formula; symmetry; system; functional; remark; atomic volume [A^3/atom]; lab value
WPt5Pd2; Fmmm; -; EAM (force field); -; 15; -
In4Al2N3As3; P3m1; -; GGA-PBEsol; -; 19; -
Ca4PtAg; C2/c; biaxial ε_∥ = +0.8%, (001) plane; PET-OMat-S (machine-learned potential); -; 31; -
GaAl4N2As3; I-4m2; at 6 GPa; HISS; -; 16; -
tungsten oxydichloride; C2/m; at 6 GPa; rev-vdW-DF2; -; 17; -
Mn3Sn; Pm-3n; -; GGA-PBEsol; not the ground state; 13; Mn3Sn (P63/mmc): volume 15.77 Å³/atom (diffraction)
C4H4TlI3N2; P-1; -; PET-MAD-S 1.6+D3(BJ) (machine-learned potential); -; 21; -
B2 IrAl; -; -; DFT-LDA; -; 13; -
SrCaAu4Sn4; P4mm; -; GGA-PBEsol; -; 24; -
Ag2ZnSiSe2Te2; C2; +1% uniaxial strain along [100]; GGA-PBEsol; -; 26; -
CsNa2P; R-3m; -; GGA-PBEsol; -; 32; -
Na2NiH4; I4/mmm; -; HSE; -; 10; -
NbPt3; Pm-3m; +0.75% uniaxial strain along [001]; GGA-PBEsol; -; 15; unstrained NbPt3 (P21/m): volume 15.35 Å³/atom (diffraction)
HfMo2Se8; P-3m1; -; rev-vdW-DF2; -; 28; -
MgIrAgIn; P-42m; -; r²SCAN; -; 17; -
VTi2Si3C6; P3m1; +1% uniaxial deformation along [11-20]; GGA-PBEsol; -; 11; -
Ba3SrAu2O; Cmmm; -; GGA-PBEsol; -; 31; -
La2STeH2; P-3m1; -; WC; -; 20; -
CrWN2; Pmm2; biaxial ε_∥ = -0.8%, (001) plane; GGA-PBEsol; -; 9; -
La2Cu2AlInGa4; Pmm2; biaxial ε_∥ = -0.75%, (100) plane; GGA-PBEsol; -; 19; -
LiCo2IO6; R3; -; PET-OMat-S (machine-learned potential); -; 10; -
Hf2NbSe3Te3; P3m1; -1% biaxial strain in the (0001) plane; rev-vdW-DF2; -; 26; -
L12 TiCo3; Pm-3m; -1.5% uniaxial strain along [111]; PET-OMat-S (machine-learned potential); -; 11; unstrained TiCo3 (Pm-3m): volume 11.80 Å³/atom (diffraction)
Sr2Cu3O5; Cmmm; biaxial ε_∥ = -1%, (010) plane; HSE; -; 13; -
C4H4Br2HgN2; C2/c; -; rVV10; -; 14; volume 14.99 Å³/atom (293 K, diffraction)
Ca2MgZnN; P4/mmm; -; r2SCAN+SOC; -; 20; -
AlGa3PAs2Sb; P1; -; r²SCAN; -; 24; -
Ta2Mo5; R-3m; +1% biaxial strain in the (10-10) plane; PET-OMat-S (machine-learned potential); -; 17; -
Sc2FeAg; P4/mmm; -; SevenNet-0 (machine-learned potential); -; 18; -
Cd2SiGeP3Sb; P1; -; GGA-PBEsol; -; 23; -
PdAuCu3In; P3m1; -; GGA-PBEsol; -; 14; -
NbRh3; P63/mmc; -; rVV10; -; 15; NbRh3 (Pm-3m): volume 14.43 Å³/atom (diffraction)